According to MACE-MPA-0 (machine-learned potential), cubic Au3Zn (space group Pm-3m, cubic) has a volume of 17.2 A^3/atom. Experimentally, Au3Zn (Cmce) has a volume of 16.26 Å³/atom (diffraction).
At the HSE06 level, tetragonal ordered In0.5Ga0.5Te (space group I4/mcm, tetragonal) (-1% [100] uniaxial strain) shows a volume of 30.5 A^3/atom.